Computed values

## CuZn2As2O8 [P-1], +2.25% biaxial strain in the (010) plane
HSE06 results
max. atomic spin moment ms: 0.741 μB

## C2 P1 Ta1 [R3m]
PBE+D3(BJ) results
volume per atom: 11.5 Å³ per atom

## InBi [P4/nmm]
PBEsol results
mean density of states in a window of roughly ±0.2 eV centred on EF: 0.293 states/eV per atom
mean carrier speed at the Fermi energy: 6.447 10⁵ m/s

## Ag3 Si2 Zn3 [Pmm2]
PBE results
formation energy per atom: 0.18 eV/atom

## titanium orthosilicate (TiSiO4) [P2], uniaxially strained by +1.6% along [010]
SevenNet-l3i5+D3(BJ) (machine-learned potential) results
volume per atom: 15.5 Å³ per atom

## ordered AlAs0.5Sb0.5 [P3m1]
PBE results
density: 3.893 g cm⁻³
⟨dNN⟩: 2.544 Å
unit-cell edge length a: 4.215 Å
cell length c: 6.949 Å
avg. NN distance at the Al site (4 neighbors): 2.591 Å

## ordered AlP0.5As0.5 [Cm]
MACE-MPA-0 (machine-learned potential) results
volume per atom: 21.9 Å³ per atom

## NaCl-type cesium fluoride, ε_biax = +1% in the (001) plane
MACE-MPA-0 (machine-learned potential) results
lowest Γ-point phonon frequency excluding acoustic modes (imaginary reported as negative): 92.73 1/cm

## Ge1 S4 Sb2 [I-4m2]
r2SCAN+rVV10 results
remark: doubtful: it includes the strain energy of another functional's geometry
formation energy per atom: -0.22 eV/atom

## ordered Tl2CTe0.5Se0.25S0.25 [R3m], (11-20) biaxial strain, ε∥ = +2%, ε⊥ = 0
PBE+D4 results
remark: doubtful: it includes the strain energy of another functional's geometry
elastic strain energy: -3.720 meV per atom

## Si2 Sn1 [I-4m2], ε_biax = -1.6% in the (110) plane
GFN1-xTB (tight binding) results
remark: without LO-TO splitting
top zone-centre optical mode: 456 1/cm

## Cs1 F6 Sc1 Tl2 [I4/m], at a pressure of 2 GPa
r2SCAN results
unit-cell edge length a: 6.327 Å
cell length c: 9.590 Å
density: 6.060 g cm⁻³
⟨dNN⟩: 2.241 Å
minimum first-shell distance around F: 2.010 Å
distance from fluorine to the furthest atom in its first coordination sphere: 2.023 Å

## Bi1 Mg1 P1 Ru1 [R3m]
SevenNet-0 (machine-learned potential) results
lowest Γ-point phonon frequency excluding acoustic modes (imaginary reported as negative): 28.49 1/cm

## Co1 Mn1 P1 [Pnma]
SevenNet-l3i5 (machine-learned potential) results
formation energy per atom: -0.67 eV/atom

## cubic HfO2 [Fm-3m]
r2SCAN results
unit-cell edge length a: 5.058 Å
density: 10.80 g cm⁻³
⟨dNN⟩: 2.190 Å
expt.: a = 5.11 Å (cubic), density = 10.3 g/cm³ (fluorite, high-temperature phase)

## cubic mercuric telluride [F-43m], uniaxially strained by +1.6% along [001]
PBEsol results
remark: without LO-TO splitting
top zone-centre optical mode: 110 1/cm
expt.: HgTe (zinc blende, F-43m): highest zone-centre phonon = 116 cm⁻¹ (film, 1.5 K, resonant Raman scattering)

## Ag3 Br6 Y1 [Fm-3m]
r2SCAN results
directionally averaged hole effective mass (harmonic mean): 0.650 mₑ

## Pt1 Ru3 [Pmm2], uniaxially strained by +0.8% along [010]
PBEsol results
distance from ruthenium to the furthest atom in its first coordination sphere: 2.748 Å
mean strain normal to the load axis: -0.214 %

## As1 Co1 Rh1 [P-62m], at a pressure of 6 GPa
r2SCAN results
mean density of states in a window of roughly ±0.2 eV centred on EF: 0.592 states/eV per atom
spin polarization P close to the Fermi level: -60.54 %
max. atomic spin moment ms: 1.442 μB

## Mg1 O5 Ti1 Zr1 [Amm2], +4.5% shear deformation between [100] and [010]
CHGNet 0.3.0 (machine-learned potential) results
elastic strain energy: 4.449 meV per atom
shear stress τ: 2.465 GPa

## Fe4CoPdNi2 [P4/mmm]
PBE results
mean density of states in a window of roughly ±0.2 eV centred on EF: 1.174 states/eV per atom
spin polarization P close to the Fermi level: -77.37 %
max. atomic spin moment ms: 2.821 μB

## ordered Ta0.2Nb0.8N [R-3m], at a pressure of 16 GPa
SevenNet-0 (machine-learned potential) results
volume per atom: 10.5 Å³ per atom

## lithium carbonate (Li2CO3) [C2/m]
r2SCAN results
lowest Γ-point phonon frequency excluding acoustic modes (imaginary reported as negative): -129.2 1/cm
mean high-frequency relative permittivity: 2.521
polarization-averaged long-wavelength refractive index: 1.588
expt.: Li2CO3 (monoclinic, C2/c): refractive index = 1.43 (at 589 nm, lower of two listed values)

## CdZnTe2 [P3m1]
r2SCAN results
density: 5.642 g cm⁻³
⟨dNN⟩: 2.710 Å
unit-cell edge length a: 4.466 Å
cell length c: 22.13 Å
avg. NN distance at the Te site (4 neighbors): 2.748 Å